r2SCAN meta-GGA run on CaTiO3 (space group Pm-3m), constrained to the SrTiO3 lattice finished: theoretical energy gap = 2.23 eV; vs lab value: unstrained CaTiO3 (Pnma): band gap 3.4 eV (single crystal)
DFT (PBE) run on Ga3PO7 (space group R3m) finished: theoretical energy gap = 3.49 eV
SCAN run on FeCoSi4 (space group R-3m), +2.4% strain along [1-100], no Poisson relaxation finished: theoretical energy gap = 0.00 eV
PW91 run on W2ReO9 (space group Cmmm) finished: theoretical energy gap = 0.00 eV
HSE06@PBE run on AlInN2 (space group Amm2) finished: theoretical energy gap = 1.14 eV; vs lab value: Al0.5In0.5N (alloy, wurtzite, P63mc): optical gap 2.56 eV (film, sputtered on sapphire, degenerate n-type 10^20-10^21 cm-3, Burstein-Moss shifted)
HSE06 hybrid DFT run on Ba2ZrTiO6 (space group P4mm) finished: theoretical energy gap = 3.14 eV; vs lab value: Ba2ZrTiO6 (alloy, Pm-3m): band gap 3.3 eV (diffuse reflectance)
HSE06@PBE run on GaAl2N3 (space group Immm), -0.8% uniaxial strain along [100] finished: theoretical energy gap = 3.97 eV; vs lab value: GaAl2N3 (alloy, P63mc): band gap 4.87 eV (film, optical transmittance and reflectance)
HSE06@PBE run on Ba3PbSn4O12 (space group Pmm2) finished: theoretical energy gap = 2.56 eV
HSEsol run on half-Heusler MgCuSb (space group F-43m) finished: theoretical energy gap = 0.00 eV
PBE0@PBE run on ordered Sn0.5Si0.5O2 (space group P-42_1m) finished: theoretical energy gap = 4.75 eV
HSE06@PBE run on In2GeSiO7 (space group Cm), +3.6% isotropic strain within the (001) plane finished: theoretical energy gap = 3.90 eV
r2SCAN meta-GGA run on MgBe2P2 (space group P-3m1), -2.4% uniaxial strain along [11-20] finished: theoretical energy gap = 0.80 eV
B3LYP run on Ti2Pt2GeSi (space group P-4m2), +0.75% biaxial strain in the (001) plane finished: theoretical energy gap = 2.01 eV
DFT (PBEsol) run on CsRbPb2Cl6 (space group P4/mmm) finished: theoretical energy gap = 1.75 eV
DFT (PBE) run on fluorite HfO2 finished: theoretical energy gap = 3.88 eV; vs lab value: HfO2 (monoclinic, P21/c): band gap 5.8 eV
HSE06 hybrid DFT run on rhombohedral BaTiO3, (0001)-plane biaxial strain: +3%, cell clamped out of plane finished: theoretical energy gap = 4.24 eV; vs lab value: unstrained BaTiO3 (tetragonal, P4mm): band gap 3.3 eV
GW (G0W0 from PBE) run on t-ZrO2 finished: theoretical energy gap = 5.56 eV; vs lab value: band gap 5.8 eV (tetragonal)
GFN1-xTB (tight binding) run on monoclinic TiO, (001)-plane biaxial strain: +2%, cell clamped out of plane (remark: doubtful: it relaxed to a cell whose proportions differ from the given one's by over 8%) finished: theoretical energy gap = 0.00 eV
revTPSS run on RuCoIr2Si8 (space group P2/m), at a pressure of 2.5 GPa finished: theoretical energy gap = 0.00 eV
HSE06 hybrid DFT run on TiSiC2 (space group P3m1), -0.5% axial strain in the [0001] direction finished: theoretical energy gap = 1.68 eV
r2SCAN meta-GGA run on Bi2InGaO6 (space group P-6m2) finished: theoretical energy gap = 1.64 eV
HSE03 run on Pb2ZrTiO6 (space group Fm-3m) finished: theoretical energy gap = 3.62 eV
DFT (PBE) run on Mg2GeSnO6 (space group Cc), +0.5% isotropic strain within the (100) plane finished: theoretical energy gap = 1.97 eV
PBE+D3 run on ordered In0.5Al1.5O3 (space group R32) finished: theoretical energy gap = 3.75 eV
GW (G0W0 from PBE) run on Mg3SSe2 (space group P3m1), -1.5% axial strain in the [11-20] direction finished: theoretical energy gap = 3.83 eV
DFT-LDA run on B6Al2P7As (space group P3m1) finished: theoretical energy gap = 0.00 eV
DFT-LDA run on KBr, free-standing 2D crystal finished: theoretical energy gap = 4.98 eV
revPBE run on wurtzite Si0.5Ge0.5 (space group P6_3mc) finished: theoretical energy gap = 0.42 eV; vs lab value: Si0.5Ge0.5 (alloy, amorphous): optical gap 1.43 eV (film, hydrogenated a-Si,Ge:H, about 50 at.% Ge, magnetron sputtered, Tauc plot)
mBJ+SOC run on rock-salt SnS (space group Fm-3m), -1% biaxial strain in the (001) plane (remark: doubtful: the gap is so narrow that the bands may be crossed or inverted) finished: theoretical energy gap = 0.14 eV; vs lab value: unstrained SnS (orthorhombic distorted rocksalt): band gap 1.1 eV
LAK run on NaLaZr2O6 (space group I-42m), +2% isotropic strain within the (001) plane finished: theoretical energy gap = 4.19 eV
DFT (PBEsol) run on Rb2TeO3 (space group C2/m) finished: theoretical energy gap = 3.53 eV
HSE06@PBE run on Al4As3PO16 (space group I-4), +1.5% axial strain in the [001] direction finished: theoretical energy gap = 6.28 eV